DFT results

## AlBN2 (Pmn21)
DFT-HSE06 results
calculated band gap: 5.72 eV

## CNNbTi (R3̄m)
N12 results
density of states within about 0.2 eV of the Fermi level: 0.366 states/eV per atom

## AlCo₄Nb (F4̄3m)
MACE-MPA-0 (machine-learned potential) results
formation energy: -0.24 eV/atom

## RbK4CuO2S (P4/mmm)
DFT-r2SCAN results
lowest optical phonon at the zone centre (negative if imaginary): 52.95 cm⁻¹

## GaPdSc (P6̄m2)
DFT-PBEsol results
elastic constant C13: 69.32 GPa
elastic constant C33: 118.6 GPa
elastic constant C44: 37.79 GPa
Drude plasma energy (mean over directions): 4.526 eV
Drude plasma energy (in the basal plane): 3.964 eV
Drude plasma energy (along c): 5.479 eV

## RhSrZn (P6̄m2)
DFT-PBEsol results
bulk modulus: 64 GPa

## Zn3Zr2TiN6 (C2/m)
DFT-PBEsol results
hole mass (harmonic mean over directions): 0.537 m_e
shear modulus (Hill average): 69.33 GPa
Young's modulus (Hill average): 177.8 GPa
Poisson's ratio (Hill average): 0.282
longitudinal speed of sound in a polycrystal: 5.948 km/s

## Pt₃Si₂Zr (P6/mmm), at the lattice parameters of ZrCo₃Si₂
LDA (VWN) results
density of states within about 0.2 eV of the Fermi level: 0.396 states/eV per atom

## GeSe2 (P63mc), -4.5% biaxial strain in the (0001) plane, other dimensions held
rVV10 results
remark: doubtful: it relaxed to a cell whose proportions differ from the given one's by over 8%
density of states within about 0.2 eV of the Fermi level: 0.336 states/eV per atom
energy relative to the unstrained cell: 44.63 meV/atom
mean in-plane stress, positive in tension: -7.554 GPa

## CaY2S3O (Cm)
SevenNet-0 (machine-learned potential) results
volume: 23.3 Å³/atom

## rhombohedral As₂Te₃, (0001)-plane biaxial strain: -1.6%
PET-OMAD-S+D3(BJ) (machine-learned potential) results
remark: without LO-TO splitting
highest zone-center phonon frequency: 202 cm-1
observed: unstrained As2Te3 (R-3m): highest zone-centre phonon = 198.3 cm⁻¹ (powder, 295 K, Raman scattering)

## Cd3Zn3S2Se4 (P3m1)
DFT-HSE06 results
volume: 24.9 Å³/atom

## Cu₃S₂TaTe₂ (Cmm2), under an applied pressure of 4 GPa
DFT-r2SCAN results
longest distance from S to its first shell of neighbours: 2.318 Å
change in volume: -8.155 %

## Cs₆SSeTe₂ (P3)
DFT-HSE06 results
formation energy: -1.11 eV/atom

## half-Heusler CuMgBi (F-43m), at 3 GPa
DFT-HSE06 results
density of states within about 0.2 eV of the Fermi level: 0.133 states/eV per atom

## SnGeSe4 (P-42c)
DFT (LDA) results
formation energy: -0.22 eV/atom